DFT results

- AgMn₅Ge₄ (space group Pbcm, orthorhombic): r²SCAN (remark: the magnetic order is undecided) net magnetic moment 1.55 μB per atom
- η-Mn₃N₂: r2SCAN+rVV10 formation energy -0.64 eV per atom [experiment: formation enthalpy -204.2 kJ/mol (tetragonal)]
- MoNiO₃ (space group Pnma, orthorhombic): r2SCAN+U volume 10.6 Å³ per atom
- Na₂CN₂ (space group C2/m, monoclinic): r²SCAN volume 12.8 Å³ per atom
- BiP₂O₆F (space group P2₁/m, monoclinic): r2SCAN+rVV10 density 4.60 g/cm³, energy above competing phases 11 meV/atom, cohesive energy 5.02 eV/atom
- Fe₃MnNb₂(112̄1) surface (space group P6₃/mmc, hexagonal): r²SCAN surface energy 2.69 J/m²
- GeSi2Te5 (space group Pc): r2SCAN+rVV10 volume 31.8 Å³ per atom
- Al₂FeNiS₅ (space group Cm, monoclinic): r2SCAN+rVV10 (remark: the magnetic order is undecided) largest atomic moment 3.60 μB, magnetisation 0.02 T, size of the spin polarisation at Fermi level 38 %, lead of parallel spins over the best other order -22 meV per magnetic atom
- MoCr₃Mg₂Te₈ (space group R3̄m, rhombohedral): r2SCAN+rVV10 volume 28.1 Å³ per atom
- YLa₅Ge₄ (space group Cc, monoclinic): r²SCAN volume 30.0 Å³ per atom
- WMn₃O₆ (space group R3̄, rhombohedral): r2SCAN+U bulk modulus 138 GPa
- InSb (space group Pnnm, orthorhombic): r2SCAN+rVV10 volume 33.6 Å³ per atom [experiment: InSb (F-43m): volume 33.98 Å³/atom (diffraction)]
- RuMn₂₂B₆(010) surface (space group Cm, monoclinic): r²SCAN surface energy 2.39 J/m²
- Zn₂S₃ (space group P2₁, monoclinic): r2SCAN+rVV10 density 3.60 g/cm³, energy above competing phases 25 meV/atom, cohesive energy 3.27 eV/atom
- PtSi₃ (space group P4/mbm, tetragonal): r²SCAN formation energy -0.15 eV per atom
- BaFeN2 (space group Cmce): r²SCAN shear modulus 25 GPa, Young's modulus 68 GPa
- La₂O₂Se (space group P3̄m1, trigonal): r2SCAN+rVV10 volume 20.6 Å³ per atom [experiment: volume 20.44 Å³/atom (diffraction)]
- Zn2TiTe4 (space group Cm): r2SCAN+rVV10 formation energy -0.62 eV per atom
- Zr₂GeO₆ (space group P1̄, triclinic): r²SCAN density 5.95 g/cm³, energy above competing phases 22 meV/atom, cohesive energy 6.68 eV/atom
- IrCaAs (space group P2₁3, cubic): r²SCAN phonon-limited resistivity at 300 K along the best direction in r2SCAN 43.48 μΩ cm, ratio of the highest to the lowest resistivity by direction in r2SCAN 1.00, phonon-limited resistivity at 77 K by Ziman's formula in r2SCAN 8.19 μΩ cm, rise of the phonon-limited resistivity with temperature at 300 K in r2SCAN 0.354 % per K, Drude lifetime of the electrons at 300 K in r2SCAN 15.8 fs, plasma energy in r2SCAN 2.67 eV
- Nb₆BaK₅O₁₈ (space group Immm, orthorhombic): r2SCAN+DMFT at 600 K, paramagnetic mass enhancement by DMFT 1.07, paramagnet's gap by DMFT 0.0 eV
- W₄ON₅ (space group Cm, monoclinic): HSE06 net magnetic moment 0.00 μB per atom
- FeCs₃I₃Br₂F (space group Pc, monoclinic): r2SCAN+U volume 42.0 Å³ per atom
- Co3Cu5 (space group R-3m): PBEsol (remark: the magnetic order is undecided) largest atomic moment 1.68 μB, magnetisation 0.00 T, size of the spin polarisation at Fermi level 0.00 %, lead of parallel spins over the best other order -1 meV per magnetic atom